PBEsol gives V2InC (P6_3/mmc, No. 194) a volume of 13.0 Å³/atom.

optB88-vdW predicts that ordered Mg0.5Cd0.5Te (P4/mmm, No. 123) ((1,1) superlattice) has a volume of 28.3 Å³/atom.

rev-vdW-DF2 gives WNbSe2S2 (P3m1, No. 156) ((4,4) superlattice) a volume of 19.9 Å³/atom.

PET-OMAD-S (machine-learned potential) predicts that AlInB4 (Pmma) (2 + 2 superlattice) has a volume of 10.1 Å³/atom.

r2SCAN gives ordered Si0.5Ge0.5O2 (I-4, No. 82) ((1,1) superlattice) a volume of 15.3 Å³/atom.

GFN1-xTB (tight binding) gives Ti4CN (I-4m2, No. 119) ((1,1) superlattice) a volume of 12.5 Å³/atom.

vdW-DF gives HfBiSb (P4/nmm, No. 129) ((1,1) superlattice) a volume of 27.9 Å³/atom.

PBEsol predicts that Hf2CSe (R3m, No. 160) has a volume of 15.4 Å³/atom.

SG4 gives Pd2AlCu (P4/mmm, No. 123) ((1,1) superlattice) a volume of 13.4 Å³/atom.

r2SCAN gives w-AlN a volume of 10.4 Å³/atom. In the lab, AlN (P63mc) shows a volume of 10.43 Å³/atom (diffraction).

PBEsol predicts that TaFe2Ni2Zn (P-4m2, No. 115) ((2,2) superlattice) has a volume of 11.9 Å³/atom.

PBEsol gives SrAg2Pd (Cmcm, No. 63) a volume of 21.3 Å³/atom.